## GaPdCa (P2_1/c, no. 14)
SevenNet-0 (machine-learned potential) results
volume: 21.3 Å³ per atom

## MnTiO4 (P2_1/c, no. 14), biaxial ε_∥ = +1%, (001) plane
PBEsol results
volume: 9.8 Å³ per atom

## Hg4Zn3STe6 (R3m, no. 160)
PET-OMAD-S (machine-learned potential) results
volume: 30.4 Å³ per atom

## LuBaO6I (P312, no. 149)
PBEsol results
volume: 16.3 Å³ per atom

## defect pyrochlore lead metastannate, under an applied pressure of 4 GPa
r²SCAN+SOC results
volume: 14.6 Å³ per atom
experiment: PbSnO3 (Fd-3m) at ambient pressure: volume = 15.39 Å³/atom (diffraction)

## GeCl3F3Si (C2/m, no. 12), under an applied pressure of 2 GPa
rVV10 results
volume: 20.3 Å³ per atom

## MoCu2Se4 (I-42m, no. 121)
r²SCAN+rVV10 results
volume: 23.3 Å³ per atom

## GaNi6Mn (P4/mmm, no. 123), uniaxial strain ε = -1.6% along [001]
PBEsol results
volume: 10.8 Å³ per atom

## IrV7 (Im-3m, no. 229)
BEEF-vdW results
volume: 13.5 Å³ per atom

## TiVSe3Te (Pm, no. 6)
r²SCAN+D3(BJ) results
volume: 22.5 Å³ per atom

## Bi3Ag2Au4 (C2/m, no. 12)
PBEsol results
volume: 21.5 Å³ per atom

## nevskite (BiSe) (P-3m1)
GFN1-xTB (tight binding) results
volume: 26.7 Å³ per atom
experiment: BiSe (Fm-3m): volume = 26.87 Å³/atom (diffraction)

## SnNa6S4 (P6_3mc, no. 186)
r2SCAN results
volume: 24.7 Å³ per atom

## C15Bi2O15W3 (P-1), at 2 GPa
LDA results
remark: doubtful: the cell isn't fully relaxed
volume: 13.9 Å³ per atom
experiment: C15Bi2O15W3 (P-1) at ambient pressure: volume = 17.61 Å³/atom (diffraction)

## CuRu4Ta3 (Pmmm, no. 47), uniaxial strain ε = +1% along [001]
MACE-MPA-0 (machine-learned potential) results
volume: 15.2 Å³ per atom

## Ag2HfS2Se (C2/m), -2% uniaxial strain along [010]
PET-OMat-S (machine-learned potential) results
volume: 23.5 Å³ per atom

## GaPt3Y4 (Pmm2, no. 25)
r2SCAN results
volume: 22.5 Å³ per atom

## PdZrSi (Pnma, no. 62)
HSE06 results
volume: 16.3 Å³ per atom

## dicalcium stannate (Pbam, no. 55), biaxial ε_∥ = +1.5%, (001) plane
rigid-ion Morse (force field) results
volume: 13.4 Å³ per atom
experiment: unstrained Ca2SnO4 (Pbam): volume = 13.02 Å³/atom (diffraction)

## ordered Mg0.25Hg0.25Zn0.5S0.75Se0.25 (Cm, no. 8)
r2SCAN results
volume: 22.7 Å³ per atom

## CuSrO2 (Cmmm, no. 65)
SevenNet-l3i5 (machine-learned potential) results
volume: 13.7 Å³ per atom

## Al5AgNi4 (P4/mmm, no. 123)
r2SCAN results
volume: 12.6 Å³ per atom

## silicon dioxide (P2_1/c, no. 14), biaxial ε_∥ = -1%, (001) plane
SevenNet-0+D3(BJ) (machine-learned potential) results
remark: doubtful
volume: 15.4 Å³ per atom
experiment: unstrained SiO2 (P3221): volume = 12.57 Å³/atom (diffraction)

## Ni9CoFe2 (P4/mmm, no. 123)
r2SCAN results
volume: 10.8 Å³ per atom

## Ru3Hf5 (P4/mmm, no. 123)
r²SCAN-L results
volume: 18.1 Å³ per atom

## MgScAl6 (P4/mmm), +0.5% biaxial strain in the (001) plane
rev-vdW-DF2 results
volume: 17.5 Å³ per atom

## LaCoPtSi2 (P4/nmm)
HSE03 results
volume: 17.2 Å³ per atom

## Al2NiNd (Cmcm, no. 63)
SevenNet-l3i5 (machine-learned potential) results
volume: 19.3 Å³ per atom

## carbon disulphide (P4_2/mnm, no. 136), under an applied pressure of 1.5 GPa
LDA results
volume: 20.4 Å³ per atom

## CuCr3 (Cmmm, no. 65)
SevenNet-0 (machine-learned potential) results
volume: 11.6 Å³ per atom

## RuCr3Mo2Mn2 (Pmmm, no. 47)
PBEsol results
remark: doubtful
volume: 12.7 Å³ per atom

## CoFeF6 (R-3, no. 148)
PBEsol results
volume: 12.5 Å³ per atom